Calculated properties

Compound; Space group; System; Method; Result; experimental value
La₄Ni₂HfTiO₁₂; P1̄; -; r2SCAN+U; V/N 13 Å³/atom; -
TaO₂; Pca2₁; NM calculation; r2SCAN; V/N 10 Å³/atom; TaO2 (I41/a): volume = 11.31 Å³/atom (diffraction)
Hf₃GaN; Cmcm; -; PBEsol; net magnetization 0.0 μB per atom; -
In4SeS3; Pmn21; -; HSE06; "HSE06 conduction-band complexity factor 1.1; HSE06 electron effective mass along the lightest direction 0.30 m₀; HSE06 electron effective mass along the heaviest direction 0.96 m₀; smallest HSE06-calculated vertical energy difference between the electron band and the next band near the CB edge 0.61 eV; assured HSE06 conduction-band complexity factor 1.1; assured m*_DOS,e (HSE06) 0.50 m₀"; -
MgAuAl; P4/nmm; -; r2SCAN, for the best-conducting or the mean polarisation; E_pl of the lowest plasmon mode (best-conducting or average polarization) 8.39 eV; -
Sb₂TeS₂; Pnma; (100) facet; r2SCAN+D4; surface energy σ 0.1 J/m^2; -
Be₂Si₃CN₄; C2; -; HSE06; formation energy from the elements -1.1 eV atom⁻¹; -
NaTa3N5; Cmcm; (001) surface; r2SCAN; surface energy σ 1.3 J/m^2; -
TlAlO2; R32; -; r2SCAN+rVV10; formation energy from the elements -2.4 eV atom⁻¹; -
LiZnGaO₃; P2₁; -; r2SCAN; electron band mass 0.36 m₀; -
anti-Ruddlesden-Popper Sr₄Sb₂O; -; -; r2SCANh; net magnetization 0.0 μB per atom; -
NaTi₃W₂Fe₂Co₃As₆; P3m1; -; r2SCAN; "shear modulus G 62 GPa; Young's modulus E 159 GPa"; -
Li4Au2InSn; R3m; -; r2SCAN; "shear modulus G 25 GPa; Young's modulus E 65 GPa"; -
ZnV2O4; Fd-3m; temperature: 300; Boltzmann equation in PET-OMat, on a structure that the potential relaxed and DFT didn't; "off-diagonal fraction κ_OD/κ_L at room temperature (phonon Boltzmann transport, MLFF) 4.26 %; four-phonon scattering fraction for heat-carrying phonons at room temperature (BTE, MLIP) 5.0 %; Λ at κ_cum/κ_L = 0.5 (MLP-based phonon BTE, 300 K) 67.6 nm; a-axis lattice thermal conductivity at room temperature (BTE, machine-learned potential) 17.29 W m-1 K-1; κ_L along b at room temperature (BTE, MLIP) 17.29 W m-1 K-1; c-axis phonon thermal conductivity κ_ph at room temperature (Boltzmann transport equation, MLFF) 17.29 W m-1 K-1"; -
ordered Ge₀.₇₅Si₀.₂₅O₂; Immm; temperature: 300; r2SCAN; "largest principal value of the r2SCAN BTE lattice thermal conductivity tensor at room temperature 43.86 W m-1 K-1; isotopically pure average lattice thermal conductivity at room temperature (r2SCAN, BTE) 37.89 W m-1 K-1; four-phonon scattering fraction for heat-carrying modes at room temperature from the Boltzmann transport equation with r2SCAN 2.2 %; κ-weighted median phonon MFP (r2SCAN, BTE, 300 K) 67.5 nm; BTE-calculated LTC along the a axis at room temperature using r2SCAN 33.22 W m-1 K-1; lattice thermal conductivity along the b axis at room temperature (BTE, r2SCAN) 31.79 W m-1 K-1"; -
PtSiP; P2₁/c; -; HSE06; calculated lowest direct bandgap 1.02 eV; -
MgTiN₂; Pnma; (010) facet; r2SCAN; surface energy σ 1.0 J/m^2; -
YSc2ZrTiN5; R3m; spin-orbit: if heavy; linear response in r2SCAN; λ_ep 0.49; -
monoclinic NbTe2; C2/m; -; r2SCAN+rVV10; "net transport spin polarization along the majority-spin direction 0.00 %; rms Fermi velocity 3.52 10⁵ m/s; min. plasma freq. over all directions 1.19 eV; ρλ 42.9 10⁻¹⁶ Ω m²; ρλ along the best axis 21.8 10⁻¹⁶ Ω m²; worst-axis ρλ product 104.8 10⁻¹⁶ Ω m²"; -
zinc-blende CdTe; F-43m; temperature: 300; r2SCAN+rVV10; "largest principal value of the r2SCAN BTE lattice thermal conductivity tensor at room temperature 5.60 W m-1 K-1; isotopically pure average lattice thermal conductivity at room temperature (r2SCAN, BTE) 5.74 W m-1 K-1; 4ph share of heat-carrying phonon scattering at room temperature in vdW-corrected r2SCAN 35 %; κ-weighted median phonon MFP (r2SCAN, BTE, 300 K) 165.0 nm; BTE-calculated LTC along the a axis at room temperature using r2SCAN 5.60 W m-1 K-1; lattice thermal conductivity along the b axis at room temperature (BTE, r2SCAN) 5.60 W m-1 K-1"; thermal conductivity = 0.06 W/(cm K) (zincblende)
ordered Mg₀.₂₅Zn₀.₇₅Sb; Pc; temperature: 600, bands: hse06, carriers: holes, doping: 19; r2SCAN's bands fitted to HSE06's (with spin-orbit coupling); input bandgap (HSE06+SOC) 0.70 eV; -
Ru4ZnSi3; P-4m2; -; r2SCAN; formation energy from the elements -0.5 eV atom⁻¹; -
Dy₃O₄F; R3̄m; -; r2SCAN; K_0 155 GPa; -
BaSe2; C2/c; -; r2SCANh; formation energy from the elements -1.7 eV atom⁻¹; -